crystal & space group & system & lab value & theory & remark & result \\
\hline
LiCa$_{3}$MgB$_{3}$N$_{6}$ & R$\bar{3}$m, rhombohedral & - & - & PBE0 & - & theoretical widest band gap in the vicinity of the Fermi level 3.939 eV; theoretical ε(lowest unoccupied) − ε(highest occupied) 3.939 eV \\
Re$_{3}$MoO$_{12}$ & P4/mmm, tetragonal & neutral Re$_{i}$ center, 32-atom supercell, referenced to the pure elements & - & DFT (PBEsol) & doubtful: the cell isn't fully relaxed & formation energy 3.37 eV \\
AlB2-type TaB2 & P6/mmm & W substituting for Ta, 1 in 8 & - & DFT (r2SCAN) & - & length of lattice vector a 3.086 Å; c lattice constant 3.306 Å; average distance from the dopant site to its 12 nearest neighbors 2.426 Å; lattice volume change on a per-atom basis -0.568 % \\
2H-molybdenum ditelluride & - & - & volume 24.96 Å³/atom (diffraction) & rev-vdW-DF2 & - & atomic volume 25.6 Å³ per atom \\
β-silicon nitride & - & Sb$_{Si}$ center, 1/18 substitution & undoped Si3N4 (amorphous): band gap 5.0 eV (298 K) & hybrid DFT (HSE06) & - & theoretical widest band gap in the vicinity of the Fermi level 2.182 eV; theoretical ε(lowest unoccupied) − ε(highest occupied) 1.320 eV; total spin magnetic moment of the cell 1 Bohr magnetons; largest single-site spin moment (m$_{max}$) 0.163 Bohr magnetons \\
alpha-germanium selenide & - & two-dimensional crystal, layer number N = 1 & GeSe (orthorhombic (GeS-type, Pnma)): ionisation energy 5.47 eV (photoemission) & hybrid DFT (HSE06) & - & E$_{vac}$ − E$_{VBM}$ 4.79 eV \\
Y$_{2}$Sc$_{4}$AlGaN$_{8}$ & P1, triclinic & - & - & PET-MAD-S 1.6 (machine-learned potential) & - & v$_{t}$ (polycrystal) 4.883 km/s; θ$_{D}$ from the mean sound velocity 708.1 K \\
CdI2-type tin diselenide & - & two-dimensional crystal, number of layers: 4 & bulk SnSe2 (P-3m1): band gap 1.02 eV & DFT (LDA) & - & theoretical energy gap 0.57 eV \\
Hf$_{2}$TaC$_{3}$ & I4/mmm, tetragonal & - & - & DFT (PBEsol) & - & density of states within about 0.4 eV of the Fermi energy 0.212 states/eV per atom \\
RbSn2AsBr2 & P-6m2 & Te substituting for Br, 1 in 8 & - & DFT (LDA) & doubtful: it includes the strain energy of another functional's geometry & substitution energy E$_{sub}$ 2.06 eV \\
rhombohedral antimony selenide & - & - & - & PBEsol+D3(BJ) & - & theoretical ε(lowest unoccupied) − ε(highest occupied) 0.025 eV \\
CaMg$_{2}$As$_{2}$ & P$\bar{3}$m1, trigonal & Si$_{As}$ center, 1/12 substitution & - & hybrid DFT (HSE06) & doubtful & total spin magnetic moment of the cell 0.500 Bohr magnetons; largest single-site spin moment (m$_{max}$) 0.070 Bohr magnetons \\
AlGa$_{2}$N$_{3}$ & Imm2, orthorhombic & (100) slab, 4.7 Å thin film & AlGa2N3 (alloy, P63mc): band gap 4.09 eV (film, photoluminescence peak) & HSE06@PBE & - & theoretical smallest valence-to-conduction band gap at the same k-point 2.693 eV \\
AlGaZnO$_{4}$ & R3m, rhombohedral & - & - & DFT (PBE) & - & length of lattice vector a 3.156 Å; c lattice constant 26.05 Å \\
D03 Fe$_{3}$Ni & - & - & - & MEAM (force field) & doubtful: the cell and its end members may not have kept one structure & mixing enthalpy (reference states: Fe and Ni, both in space group Im$\bar{3}$m) -69.99 meV/atom \\
CuAl$_{7}$ & P2/m, monoclinic & neutral V$_{Al}$ center (site 1 of 5), 32-site supercell, μ_Cu at the Cu-rich limit & - & DFT (LDA) & doubtful: it includes the strain energy of another functional's geometry & formation energy 0.68 eV \\
MnCoPdNi & Pmm2, orthorhombic & - & - & DFT (PBE) & - & magnetic moment per atom 1.57 μB/atom \\
chalcopyrite CuGaSe2 & I-42d & (110) surface, 4.0 Å film & bulk CuGaSe2 (I-42d): band gap 1.7 eV (experimental value quoted from Samanta) & DFT (LDA) & - & theoretical energy gap 1.72 eV \\
TiBrCl & P4/nmm & (100) surface, 9.2 Å film & - & DFT (PBEsol) & - & E$_{vac}$ − E$_{VBM}$ 3.59 eV \\
ordered Ge$_{0.25}$Si$_{0.75}$ & Pmc2$_{1}$, orthorhombic & (010) slab, hydrogen-terminated film, 20.1 Å thick & - & HSE06@PBE & - & CBM depth below vacuum 3.46 eV \\
RbAuO2 & Cmcm & (100) surface, 11.8 Å film & - & DFT (PBE) & - & CBM depth below vacuum 2.68 eV \\
ordered Sn$_{0.5}$Ge$_{0.5}$O$_{2}$ & Cmmm, orthorhombic & (010) slab, 6.6 Å thin film & - & DFT (PBE) & - & mean distance to the closest neighbouring atom 1.946 Å; vertical distance between the film's topmost and bottommost nuclei 6.101 Å; shortest interatomic distance 1.859 Å \\
Ge$_{2}$N$_{2}$O & Cmc2$_{1}$, orthorhombic & - & - & AM05 & - & theoretical energy gap 2.70 eV \\
ordered MoS$_{0.5}$Se$_{1.5}$ & P3m1, trigonal & neutral V$_{S}$ center, 24-atom supercell, referenced to the pure elements & - & DFT (LDA) & doubtful: it includes the strain energy of another functional's geometry & formation energy 4.09 eV \\
ordered Ta$_{1.5}$Nb$_{0.5}$O$_{5}$ & Pm, monoclinic & neutral V$_{O}$ center (site 8 of 10), 28-atom supercell, referenced to the pure elements & - & DFT (PBE) & doubtful: it includes the strain energy of another functional's geometry & formation energy 5.85 eV \\
Ag$_{2}$TaNbO$_{6}$ & R$\bar{3}$, rhombohedral & neutral Nb$_{Ta}$ center, calculated in a cell of 40 atoms & - & HSE06@PBE & - & theoretical widest band gap in the vicinity of the Fermi level 3.318 eV; theoretical ε(lowest unoccupied) − ε(highest occupied) 3.318 eV \\
PtPdNi$_{2}$Si$_{4}$ & Pm, monoclinic & Au$_{Pt}$ center, 1/4 substitution & - & DFT (PBE) & - & length of lattice vector a 5.424 Å; cell length b 3.489 Å; c lattice constant 5.878 Å; average distance from the dopant site to its 10 nearest neighbors 2.647 Å; lattice volume change on a per-atom basis 0.773 % \\
ordered Mg$_{0.2}$Hg$_{0.8}$S & R3m, rhombohedral & (11$\bar{2}$0) slab, 6.3 Å thin film & - & DFT (PBE) & - & surface energy 0.26 J m-2 \\
CdZn$_{5}$S$_{3}$O$_{3}$ & P3m1, trigonal & - & - & DFT (LDA) & - & atomic volume 15.5 Å³ per atom \\
BaSrRh4Ge4 & C2/m & (010) surface, 8.4 Å film & - & DFT (PBE) & - & work function 3.79 eV \\
TaWN$_{2}$ & Pmm2, orthorhombic & O$_{N}$ center (next to 4 Ta and 2 W), 6.25% O substitution & - & DFT (PBEsol) & - & density of states within about 0.4 eV of the Fermi energy 0.389 states/eV per atom \\
MgAl$_{3}$Si$_{8}$ & R$\bar{3}$m, rhombohedral & - & - & DFT (r2SCAN) & - & atomic volume 17.8 Å³ per atom \\